DFT results

At the the study of a defect in HSE06 (on r2SCAN's structures) level, a vanadium dopant on a titanium site in cubic SrTiO3 in Pm-3m shows a depth of the defect donor level from the conduction band edge (HSE06 hybrid functional) of 1.60 eV, a defect acceptor ionization energy EA − EV calculated with HSE06 of 2.51 eV and a min(ET − EV, EC − ET) for the deepest defect level in HSE06 of 1.60 eV.

At the r2SCAN meta-GGA level, hexagonal LaIr3Ge2 in P6/mmm shows a shear modulus of elasticity of 103 GPa and an elastic modulus of 263 GPa.

At the r2SCAN meta-GGA level, interstitial O in MgZr2N in R-3m shows a binding energy of an extra oxygen atom to the host lattice of 4.91 eV, a relaxation volume of one O interstitial of 7.2 Å3 and a M_tot(host cell + one O atom) − M_tot(host cell) of 0.00 μ_B.

According to r2SCAN meta-GGA, η-carbide-type Zr4Pt2O has a shear modulus of elasticity of 59 GPa and an elastic modulus of 159 GPa.

According to r2SCAN meta-GGA, NiMn2S4 in Fd-3m has a volume per atom of 16.9 Å³/atom.

According to r2SCAN meta-GGA, orthorhombic Dy2Cd3 in Cmcm (remark: 4f moments left out; the magnetic order is undecided) has a magnetization M of 0.00 μB/atom.

According to G0W0@r2SCAN, orthorhombic Cd2SiO4 in Pnma has a theoretical Eg^G₀W₀ of 4.31 eV.

According to r2SCAN meta-GGA, tetragonal Sr3Fe2O7 in I4/mmm has a volume per atom of 12.3 Å³/atom. In the lab, Sr3Fe2O7 (P4/mmm) shows a volume of 12.60 Å³/atom (diffraction).